First-principles data

TiTaAlC (P3̄m1), neutral carbon monovacancy (VC) (next to 6 Ti), 32-atom cell, from the pure elements by MACE-MPA-0 (machine-learned potential) -> defect formation energy 3.0 eV
silver tetrachloroaluminate (C2/m), two-dimensional crystal, 1 layer by HSE06@PBE -> conduction band minimum below the vacuum level 2.8 eV
ordered W₀.₅Mo₀.₅S₂ (Pmma), neutral tungsten monovacancy (VW), 24-atom cell by r²SCAN+D3(BJ) (remark: doubtful: the moment doesn't fit the electron count, so bands are partly filled on this k-mesh) -> net spin magnetization integrated over the cell 2.688 μ_B, largest on-site spin moment 0.287 μ_B
ordered AlP₀.₅As₀.₂₅Sb₀.₂₅(112̄0) slab (R3m), 8.1 Å film by PBEsol+D3(BJ) (remark: doubtful: it includes the strain energy of another functional's geometry) -> surface energy σ 1.0 J/m^2
CdHgZnTe₃ (P3m1) by MACE-MPA-0 (machine-learned potential) -> lowest ω_opt(Γ) (< 0 if imaginary) 25.20 cm⁻¹
laitakarite (Bi₄Se₃), tin substitutional on bismuth (SnBi) (next to 6 Se), 1 in 16 by PET-MAD-S 1.6 (machine-learned potential) (remark: doubtful: it includes the strain energy of another functional's geometry) -> substitution energy -0.3 eV
Cr₂SOBr₂, two-dimensional crystal by PBEsol -> magnetic moment 1.0 μ_B/atom
ordered Sn₀.₅Ge₀.₅Se₀.₅Te₀.₅ (R3m), iodine substitutional on selenium (ISe), 25% I by PBEsol -> lattice constant a 4.152 Å, c-axis lattice parameter 21.89 Å, mean dopant–neighbour distance over the 6 closest atoms 3.085 Å, atomic volume change ΔΩ/Ω_0 3.847 %
hafnium(IV) carbide(0001) slab (P6₃/mmc), 9.3 Å film by PBE -> ionization potential 3.9 eV
TiGeSb(100) slab (P4/nmm), 7.4 Å film by PBEsol -> DOS within ~0.2 eV of E_F 0.753 states/eV per atom
ordered Cd₀.₂₅Zn₀.₇₅O(112̄0) slab (P3m1), 8.2 Å film by PBEsol -> mean distance to the closest neighbouring atom 1.947 Å, slab thickness between the outermost nuclei 7.260 Å, shortest interatomic contact 1.851 Å
2H-tungsten(IV) telluride by PBEsol -> calculated band gap E_g 0.8 eV; vs lab value: WTe2 (1T' monolayer, Pmn21): band gap 0.06 eV (monolayer, film, doped, ARPES)
Li₂NbBiO₆ (R3̄) by HSE06@PBE -> calculated lowest direct bandgap 2.959 eV
stannic sulfide (I4₁/amd), nitrogen substitutional on sulfur (NS), 1 in 16 by r²SCAN -> lattice constant a 7.341 Å, c-axis lattice parameter 10.36 Å, mean dopant–neighbour distance over the 3 closest atoms 2.202 Å, atomic volume change ΔΩ/Ω_0 -1.633 %
CdI2-type stannic selenide, two-dimensional crystal, 2 layers by HSE06@PBE -> conduction band minimum below the vacuum level 5.1 eV; vs lab value: SnSe2 (P-3m1): electron affinity 5.18 eV (n-type)
ordered KCl₀.₆Br₀.₄ (C2/m), sulfur substitutional on chlorine (SCl) (site 2 of 2), 11.1% S by PBE -> lattice constant a 15.17 Å, b-axis length 4.630 Å, c-axis lattice parameter 11.36 Å, mean dopant–neighbour distance over the 6 closest atoms 3.284 Å, atomic volume change ΔΩ/Ω_0 0.558 %